DFT results

Crystal, Symmetry, Theory, Remark, Result, experiment
TiVMo2O6, R3, r²SCAN+U+rVV10, -, largest local moment 2.01 Bohr magnetons; net magnetization 0.31 T; energy change from FM to the most stable non-FM ordering -213.7 meV per magnetic atom, -
SrMnCl₆, #146, r²SCAN+U, -, largest local moment 3.17 Bohr magnetons; net magnetization 0.17 T; energy change from FM to the most stable non-FM ordering 0.7 meV per magnetic atom, -
CoF2, Fm-3m, r²SCAN+rVV10, -, largest local moment 2.66 Bohr magnetons; net magnetization 0.00 T; energy change from FM to the most stable non-FM ordering -16 meV per magnetic atom, "CoF2 (rutile, P42/mnm): ordered moment 2.57 μB (powder, for Co, neutron diffraction)"
TiTcSi, #189, r²SCAN, -, largest local moment 0.20 Bohr magnetons; net magnetization 0.10 T; magnitude of the spin polarization at the Fermi level 1 %; energy change from FM to the most stable non-FM ordering 5 meV per magnetic atom, -
LiBeCr₄O₈, #216, r²SCAN+U, the magnetic order is undecided, largest local moment 2.33 Bohr magnetons; net magnetization 0.45 T; magnitude of the spin polarization at the Fermi level 100 %; energy change from FM to the most stable non-FM ordering -35 meV per magnetic atom, -
K₂NaNi₃O₆, #10, r²SCAN+U, -, largest local moment 0.86 Bohr magnetons; net magnetization 0.00 T; energy change from FM to the most stable non-FM ordering -3 meV per magnetic atom, -
Mn₂FeGe, #123, r²SCAN, -, largest local moment 3.41 Bohr magnetons; net magnetization 0.00 T; magnitude of the spin polarization at the Fermi level 0.0 %; energy change from FM to the most stable non-FM ordering -31 meV per magnetic atom, -
Ni₃Mn₂F₁₀, #12, PBE, -, largest local moment 4.07 Bohr magnetons; net magnetization 0.52 T; energy change from FM to the most stable non-FM ordering -95 meV per magnetic atom, -
Ca2MnFeO5, Pnma, r²SCAN+U, -, largest local moment 3.67 Bohr magnetons; net magnetization 0.00 T; energy change from FM to the most stable non-FM ordering -115 meV per magnetic atom, -
Fe2(SO4)3, R-3, r²SCAN, -, largest local moment 3.98 Bohr magnetons; net magnetization 0.00 T; energy change from FM to the most stable non-FM ordering -29 meV per magnetic atom, "Fe2(SO4)3 (monoclinic, P21/c): ordered moment 4.52 μB (for Fe, 4.2 K, both Fe sites constrained equal, powder neutron diffraction)"
FeO, #11, r²SCAN+U, -, largest local moment 3.30 Bohr magnetons; net magnetization 0.00 T; energy change from FM to the most stable non-FM ordering -75 meV per magnetic atom, "FeO (Fm-3m): ordered moment 4.03 μB (for Fe, for the composition Fe₀.₉₉O, at 8 K, by neutron diffraction, on a powder)"
Ag₂Fe₃Cl₁₃, #1, r²SCAN+rVV10, -, largest local moment 3.67 Bohr magnetons; net magnetization 0.32 T; energy change from FM to the most stable non-FM ordering 39 meV per magnetic atom, -
Co2Ir3Pd3, P-3m1, r²SCAN, -, largest local moment 2.23 Bohr magnetons; net magnetization 0.62 T; magnitude of the spin polarization at the Fermi level 20 %; energy change from FM to the most stable non-FM ordering 6 meV per magnetic atom, -
Na₂NiIO₆, #1, r²SCAN+U, the magnetic order is undecided, largest local moment 1.04 Bohr magnetons; net magnetization 0.10 T; energy change from FM to the most stable non-FM ordering 0.0 meV per magnetic atom, -
KMnCrS4, P21/m, PBE, -, largest local moment 2.78 Bohr magnetons; net magnetization 0.22 T; energy change from FM to the most stable non-FM ordering -16 meV per magnetic atom, -
KFeF₄, #63, r²SCAN, -, largest local moment 3.94 Bohr magnetons; net magnetization 0.00 T; energy change from FM to the most stable non-FM ordering -129 meV per magnetic atom, -
cubic perovskite SrFeO₃, #221, r²SCAN+U, -, largest local moment 3.50 Bohr magnetons; net magnetization 0.82 T; magnitude of the spin polarization at the Fermi level 97 %, "ordered moment 2.7 μB (cubic perovskite, for Fe, spiral order, near-stoichiometric oxygen), saturation moment per atom 0.7 μB (in a saturating field, 4 K, pulsed-field magnetization along [111])"
Ca2FeMoO6, P21/c, r²SCAN+U, -, largest local moment 3.46 Bohr magnetons; net magnetization 0.00 T; energy change from FM to the most stable non-FM ordering -7 meV per magnetic atom, "ordered moment 4 μB (for Fe, neutron diffraction), saturation moment per atom 0.37 μB (monoclinic double perovskite, ceramic, SQUID magnetometry)"
Ce₂SbH₃, #164, r²SCAN, the magnetic order is undecided, largest local moment 0.94 Bohr magnetons; net magnetization 0.00 T; energy change from FM to the most stable non-FM ordering 0.0 meV per magnetic atom, -
RuNbI₆, #22, r²SCAN+rVV10, the magnetic order is undecided, largest local moment 0.50 Bohr magnetons; net magnetization 0.06 T; magnitude of the spin polarization at the Fermi level 13 %; energy change from FM to the most stable non-FM ordering 2 meV per magnetic atom, -
FePd2Te2, P21/m, r²SCAN, -, largest local moment 3.06 Bohr magnetons; net magnetization 0.35 T; magnitude of the spin polarization at the Fermi level 0.0 %; energy change from FM to the most stable non-FM ordering 7 meV per magnetic atom, -
Sc₄NiPt, #97, r²SCAN, -, largest local moment 0.25 Bohr magnetons; net magnetization 0.18 T; magnitude of the spin polarization at the Fermi level 34 %; energy change from FM to the most stable non-FM ordering 13 meV per magnetic atom, -
FeF₃, #155, r²SCAN+U, -, largest local moment 4.06 Bohr magnetons; net magnetization 0.00 T; energy change from FM to the most stable non-FM ordering -63.8 meV per magnetic atom, "FeF3 (R-3c): saturation magnetisation 0.00402 T (300 K, weak ferromagnetic moment); FeF3 (pyrochlore, Fd-3m): ordered moment 3.32 μB (for Fe, neutron diffraction)"
LaCoNiP₂, #119, r²SCAN, -, largest local moment 1.20 Bohr magnetons; net magnetization 0.25 T; magnitude of the spin polarization at the Fermi level 6 %; energy change from FM to the most stable non-FM ordering 6 meV per magnetic atom, -
NaMnRuBr₆, #149, r²SCAN+U+rVV10, -, largest local moment 4.57 Bohr magnetons; net magnetization 0.00 T; energy change from FM to the most stable non-FM ordering -6.1 meV per magnetic atom, -
CoWF₆, #5, r²SCAN+U, -, largest local moment 2.64 Bohr magnetons; net magnetization 0.11 T; energy change from FM to the most stable non-FM ordering -23 meV per magnetic atom, -
CeFe2AsN, Cmcm, r²SCAN, -, largest local moment 2.48 Bohr magnetons; net magnetization 0.06 T; magnitude of the spin polarization at the Fermi level 52 %; energy change from FM to the most stable non-FM ordering -54 meV per magnetic atom, -
Cu₂TiTe₂, #164, PBE, -, largest local moment 1.38 Bohr magnetons; net magnetization 0.00 T; magnitude of the spin polarization at the Fermi level 0.0 %; energy change from FM to the most stable non-FM ordering -29 meV per magnetic atom, -
VFe₃, #225, r²SCAN, -, largest local moment 2.68 Bohr magnetons; net magnetization 1.31 T; magnitude of the spin polarization at the Fermi level 26 %, -
VO, #194, r²SCAN+U, -, largest local moment 2.14 Bohr magnetons; net magnetization 0.00 T; energy change from FM to the most stable non-FM ordering -405 meV per magnetic atom, -
Ba₅In₂Sn, #140, r²SCAN+rVV10, -, largest local moment 0.08 Bohr magnetons; net magnetization 0.06 T; magnitude of the spin polarization at the Fermi level 56 %; energy change from FM to the most stable non-FM ordering 15 meV per magnetic atom, -
LaFeNi₃Cu, #187, r²SCAN, -, largest local moment 2.94 Bohr magnetons; net magnetization 0.49 T; magnitude of the spin polarization at the Fermi level 38 %; energy change from FM to the most stable non-FM ordering 83 meV per magnetic atom, -